DFT-r2SCAN run on Lu3Ag2Zn2 in I4/mmm, (110) surface finished: E_surf = 1.26 J/m²
DFT-r2SCAN run on ThMn12-type YFe12 finished: enthalpy of formation = 0.03 eV atom⁻¹
r2SCAN+rVV10 run on Li4Hg29Mn2Se32 in Cmm2, (110) surface finished: E_surf = 0.33 J/m²
DFT-r2SCAN run on BeB2ON2 in Cmc2_1 finished: high-frequency dielectric constant ε∞ (r2SCAN) = 3.94
DFT-r2SCAN run on orthorhombic LaVO3, v_{O}^{0} finished: total magnetic moment difference (cell with one vacancy minus perfect cell) = 0.00 Bohr magnetons
DFT-r2SCAN run on Ga5Sb3O12 in Ia-3d finished: magnetic moment = 0.00 μB/atom
DFT-r2SCAN run on BaFe2Al9 in P6/mmm finished: shear modulus = 50 GPa, elastic modulus = 124 GPa
DFT-r2SCAN run on Zr5In7Ga5Sn3 in I4/m, (121) surface finished: E_surf = 0.89 J/m²
DFT-r2SCAN run on Cs2CaHgF6 in R3 finished: mean atomic volume = 21.2 A^3/atom
DFT-HSE06 run on Hf2(CN2)N2 in P-3m1 finished: magnetic moment = 0.00 μB/atom
r2SCAN0 run on GdMg11Si12O36 in Pmm2 finished: mass density = 4.51 g/cm3, signed distance to the hull of all other phases (positive above) = 310 meV per atom
r2SCAN+rVV10 run on Mg5Cd3Hf3SnO16 in P1 finished: compression modulus = 147 GPa
DFT-r2SCAN run on Zn5I2O12 in P312 finished: mean atomic volume = 10.8 A^3/atom
DFT-r2SCAN run on Na3V4B10F2 in R-3m finished: compression modulus = 168 GPa
r2SCAN+rVV10 run on Hg2Zn2TeSe3 in C2, (20-1) surface finished: E_surf = 0.39 J/m²
DFT-r2SCAN run on La2AuAs4 in Pm finished: shear modulus = 36 GPa, elastic modulus = 93 GPa
DFT-HSE06 run on Sc2VO5 in Cmcm finished: enthalpy of formation = -3.28 eV atom⁻¹
DFT-r2SCAN run on Ba2Ga2O5 in Imma finished: mean atomic volume = 14.4 A^3/atom
HSE06+D3 run on MgHfO3 in R-3 finished: mean atomic volume = 11.2 A^3/atom
DFT-r2SCAN run on KCa6O6(O2) in P2_1/m finished: enthalpy of formation = -2.72 eV atom⁻¹
r2SCAN+rVV10 run on MoSeCl in F-43m finished: shear modulus = 42 GPa, elastic modulus = 104 GPa
DFT-r2SCAN run on Ta4Rh9Pt7 in P4/mmm, (001) surface finished: E_surf = 2.05 J/m²
r2SCAN+rVV10 run on SrPr2Sc2O7 in Cmc2_1 (remark: 4f moments left out) finished: magnetic moment = 0.00 μB/atom
the study of doping limits (r2SCAN, against HSE06's band edges) run on CsSmS2 in P6_3/mmc finished: Fermi-level limit for hole doping, measured upward from the top of the valence band = 0.00 eV, n-type doping limit below the conduction band minimum = -0.89 eV
DFT-r2SCAN run on zinc-blende BP finished: enthalpy of formation = -0.48 eV atom⁻¹; vs measured: formation enthalpy = -27.6 kcal/mol, or -0.598 eV/atom (cubic, 298 K)
DFT-HSE06 run on skippenite (Bi2TeSe2) finished: theoretical smallest direct band-gap energy Eg,dir = 1.19 eV, theoretical Eg^SOC = 0.18 eV; vs measured: Bi2TeSe2 (alloy, R-3m): band gap = 0.25 eV (ARPES at 10-80 K)
DFT-HSE06 run on CsZnScSeS2 in Cmc2_1 finished: theoretical smallest direct band-gap energy Eg,dir = 3.02 eV, mass density = 4.05 g/cm3, signed distance to the hull of all other phases (positive above) = 9 meV per atom
DFT-HSE06 run on V2WO8 in Cmcm finished: theoretical smallest direct band-gap energy Eg,dir = 2.43 eV, theoretical Eg^SOC = 2.37 eV
r2SCAN+rVV10 run on Zr2O3Te in Pca2_1 finished: magnetic moment = 0.00 μB/atom
r2SCAN+rVV10 run on ZnGeTe2 in P3m1, (11-23) surface finished: E_surf = 0.49 J/m²
RPBE run on Mn2FeAl in Imm2, (112) surface finished: RPBE adsorption energy of N = -0.97 eV
DFT-r2SCAN run on W4B3 in C2/m, dilute-limit Cu incorporation finished: solution energy of Cu relative to its pure element = 1.15 eV, E_sol(Cu) at the solubility limit = 1.15 eV, ΔV per Cu atom = -2.0 Å^3, enthalpy of solution at saturation relative to that from the pure element = 0.00 eV